Calculated properties

[LDA] CaCu5-type lanthanum pentanickel (P6/mmm), 8 GPa (remark: doubtful): V/N = 12.7 Å3/atom; vs experiment: LaNi5 (P6/mmm) at ambient pressure: volume 14.46 Å³/atom (diffraction)
[r2SCAN+SOC] tetragonal BTO, under biaxial strain of +0.5% in the (100) plane: strain-induced change in total energy = 0.445 meV/atom, average of the two in-plane principal stresses (tension taken as positive) = 1.087 GPa
[r²SCAN] GaAlAsP (Pmm2), under biaxial strain of +2.4% in the (010) plane: V/N = 22.3 Å3/atom
[GGA-PBEsol] KInHf2O6 (P4/mmm), at 7.5 GPa: V/N = 12.9 Å3/atom